Compound; Symmetry; System; experiment; Method; Remark; Result
AlP; F-43m; keeping the AlAs lattice; unstrained AlP (F-43m): static permittivity = 9.8 (compilation); PBE; -; static dielectric constant κ 11.5
spinel Co3S4; -; under biaxial strain of +2% in the (001) plane; unstrained Co3S4 (Fd-3m): volume = 14.91 Å³/atom (diffraction); PBEsol; -; average volume per atom 14.1 A^3/atom
HAuO2; Pmn21; -; -; MACE-MPA-0 (machine-learned potential); doubtful: it relaxed to a cell whose proportions differ from the given one's by over 8%; lowest optical phonon frequency at Γ (imaginary shown as negative) 15.94 1/cm
Mn3IrP; P-4m2; -; -; PBE; -; average volume per atom 16.0 A^3/atom
Ta2Nb4C3; P-3m1; +1.5% strain along the [1-100] axis, no transverse cell relaxation; -; SevenNet-l3i5 (machine-learned potential); -; "energy relative to the unstrained structure 3.127 meV atom⁻¹; uniaxial stress (tension positive) 4.619 GPa"
Pt2Ni2SiGe3; Pm; -; -; PET-OMat-S (machine-learned potential); -; bulk modulus K 141 GPa
BaNi2PAs; P4mm; no spin; -; rVV10; doubtful: it includes the strain energy of another functional's geometry; total energy minus that of the run with ferromagnetic starting moments 6.84 meV per Ni atom
WMoAl10; P312; -; -; BLYP; doubtful: it includes the strain energy of another functional's geometry; formation enthalpy -0.18 eV atom⁻¹
Ge2Sc2S2Te3; Cm; at p = 6 GPa; -; r2SCAN; -; average volume per atom 23.6 A^3/atom
α-Bi2Pd; C2/m; started as P-1; -; r2SCAN+D3(BJ); -; formation enthalpy -0.21 eV atom⁻¹
BaSrZrPbO6; F-43m; -; -; SCAN; -; electron band mass 0.38 m0
Sn2ScTaO6; Fm-3m; on the lattice of Sn2FeTaO6; -; PBEsol; -; "mean nearest-neighbour distance 2.128 Å; average distance from the Sc site to its 6 nearest neighbors 2.018 Å"